Simulation summary

Crystal & Symmetry & Case & measured & Theory & Remark & Result \\
\hline
YCuGe & P6$_{3}$mc & - & a = 4.222, c = 7.331 Å (polycrystal, powder X-ray diffraction) & PBEsol & - & density ρ 6.801 g cm⁻³; average distance from each atom to its closest neighbor 2.603 angstrom; a-axis lattice constant 4.201 angstrom; average distance from the Ge site to its 10 nearest neighbors 2.873 angstrom \\
PdSe$_{2}$Br$_{2}$Cl$_{4}$ & P-1 & under an applied pressure of 4 GPa & - & r2SCAN+D3(BJ) & - & a-axis lattice constant 4.996 angstrom; lattice constant b 5.702 angstrom; unit-cell parameter c 7.766 angstrom; density ρ 4.474 g cm⁻³; average distance from each atom to its closest neighbor 2.241 angstrom; shortest Cl nearest-neighbour distance 2.152 angstrom \\
Zn3Sc2Os & P4/mmm & - & - & HSE06 & - & theoretical energy gap 0.00 eV \\
SnGe2Se6 & C2/m & on the lattice of SnPt2Se6 & - & HISS+SOC & - & theoretical energy gap 0.00 eV \\
CuLiTe & F-43m & - & - & SG4 & doubtful & total (electronic + ionic) dielectric constant 12.7 \\
ZrGe2 & P21/m & - & ZrGe2 (oC12 (ZrSi2), Cmcm): band gap = 0 eV (a metal, no gap) & r2SCAN+SOC & - & theoretical energy gap 0.00 eV \\
ordered La$_{3}$CuSi$_{0.5}$Ge$_{0.5}$Se$_{7}$ & P3 & -1.2% axial strain in the [1-100] direction & - & PBEsol & - & E(ε) − E(0) 0.877 meV per atom; uniaxial normal stress (compression negative) -0.920 GPa \\
Cr$_{4}$MnNiSe$_{8}$ & F-43m & - & - & HSE06 & doubtful & highest spin magnetic moment among all atomic sites 4.390 Bohr magnetons \\
CuAuLa$_{2}$ & Fm-3m & - & - & BEEF-vdW & - & incompressibility 57 GPa \\
ordered Mg$_{0.8}$Zn$_{0.2}$S$_{0.6}$Se$_{0.4}$ & R3m & -0.5% (0001) biaxial strain & - & optPBE-vdW & - & theoretical min. direct gap 2.138 eV \\
ZnMoZrHf & P4mm & - & - & PBEsol & - & E$_{form}$ -0.19 eV per atom \\
YLuO3 & Pnma & - & - & HSE06 & - & theoretical min. direct gap 6.107 eV \\